First-principles data

Within Boltzmann equation in r2SCAN+rVV10, with Ag's mass set to 6.9, AgAlTe2 [I-42d] (temperature: 300, mass of: Ag, mass: 6.9) is found to have a coherence fraction κC/(κP + κC) at 300 K from r2SCAN BTE calculations with one element's mass modified of 2.84 %, a four-phonon scattering fraction for heat-carrying modes at 300 K from the Boltzmann transport equation with r2SCAN and an altered atomic mass for one element of 21.3 %, a mean free path above which phonons carry half of the heat at 300 K (Boltzmann transport equation, r²SCAN, altered mass for one element) of 53.6 nm, a κL along a at 300 K (BTE, r2SCAN, one element's mass modified) of 3.81 W/(m K), a r2SCAN lattice thermal conductivity κ_lat in the b direction at 300 K from the Boltzmann transport equation with one element's mass altered of 3.81 W/(m K) and a lattice thermal conductivity along the c axis at 300 K (BTE, r2SCAN, one element's mass modified) of 3.36 W/(m K).
Al2 Hg1 Te4 [I4̄, tetragonal] was studied in r2SCAN, where its shear modulus G equals 18 GPa and its E equals 45 GPa.
Within r2SCAN, the (001) Cd1 Ge1 In2 N4 surface [I4̄2m, tetragonal] (remark: may be polar) is found to have a surface energy per unit area of 1.90 J/m².
α-diboron trioxide was studied in r2SCAN+U, where its incompressibility equals 51 GPa. Measurements on B2O3 (Cmc21) find a bulk modulus of 169 GPa (powder, synchrotron X-ray diffraction in a diamond anvil cell).
I7 In1 [P1̄, triclinic] was studied in r2SCAN+rVV10 (remark: without LO-TO splitting), where its highest Γ-point phonon frequency equals 163 cm^-1.
chalcopyrite CuAlS2 [I-42d] was studied in a model fitted to full electron-phonon transport (PBEsol, on bands fitted to HSE06's, with spin-orbit coupling), where its maximum power factor S²σ with holes as carriers equals 10 μW/(cm K²).
Within r2SCAN, from the optical spectrum, nickel is found to have an intraband plasma frequency of 7.80 eV. Measurements on it find a plasma energy of 4.9 eV.
Within Ziman's formula (on r2SCAN's electron-phonon coupling, with PBEsol's spin-orbit correction), L21 Ni₂HfAl is found to have a temperature coefficient of the phonon-limited resistivity at 300 K (r2SCAN, with any spin-orbit correction) of 0.349 % per K.
Within an optimally tuned hybrid (PBE-based, with a spin-orbit correction), IGZO [R3m, rhombohedral] is found to have a min. direct gap minus Eg (optimally tuned hybrid DFT) of 0.00 eV.
Li1 S1 Sb1 [P4/nmm, tetragonal] was studied in HSE06+D3, where its crystallographic density Dx equals 4.18 g cm⁻³ and its ΔE vs. competing phases equals 59 meV atom⁻¹.
Within r2SCAN, the (011̄5) Bi1 In1 Te1 surface [P3̄m1, trigonal] is found to have a surface energy per unit area of 0.32 J/m².
Ca3InN [Pm-3m] was studied in r2SCAN, where its net magnetic moment μ equals 0.00 Bohr magnetons per atom.
Within the Bethe-Salpeter equation for an X-ray absorption spectrum (on r2SCAN's bands), silver(I) selenate [Fddd, orthorhombic] is found to have a X-ray absorption cross section at the first maximum of the oxygen K edge from the Bethe–Salpeter equation of 1.78 Mb.
I3 La4 Pb2 [P3̄m1, trigonal] was studied in isotropic Eliashberg theory in r2SCAN, where its superconducting critical temperature Tc from the isotropic Eliashberg equations equals 0.0 K.
Within DD-r2SCANH with spin-orbit coupling, Be1 Mg1 O4 Zn2 [I4̄2m, tetragonal] is found to have a calculated band-gap energy of 5.38 eV.
Within r2SCAN+rVV10, chalcopyrite silver gallium ditelluride is found to have a static dielectric constant of 12.0. Experiment gives it a static permittivity of 15 (chalcopyrite, in the basal plane).